First-principles data

1. CeRhCd2In3 [#115]: MACE-MPA-0 (machine-learned potential) average volume per atom 24 Å³/atom
2. KRuO4 [I41/a], +3% biaxial strain in the (110) plane: PBE maximum local spin moment 0.467 Bohr magnetons [measured: unstrained KRuO4 (I41/a): ordered moment 0.57 μB (for Ru, 3.5 K, neutron powder diffraction)]
3. double perovskite Ba2CoWO6, -1.5% biaxial strain in the (001) plane: r²SCAN+rVV10 total magnetic moment per atom 0.3 μ_B/atom [measured: unstrained Ba2CoWO6 (Fm-3m): saturation moment per atom 0.21 μB (in a saturating field, 1.6 K, pulsed-field magnetization)]
4. Ge5C7 [#156]: r²SCAN+SOC density of states within about 0.4 eV of the Fermi energy 0.138 states/eV per atom
5. YSc4N5 [#87], +2% biaxial strain in the (110) plane: r2SCAN theoretical minimum direct energy gap 1.128 eV
6. Bi3SbTe6 [#160], -1.5% biaxial strain in the (0001) plane: GFN1-xTB (tight binding) average volume per atom 30 Å³/atom
7. NbW2Mo3 [Cmm2], +3% biaxial strain in the (010) plane: PBE average volume per atom 17 Å³/atom
8. V3Mn3Sn2 [#6], -2% uniaxial strain along [010]: MACE-MPA-0 (machine-learned potential) average volume per atom 15 Å³/atom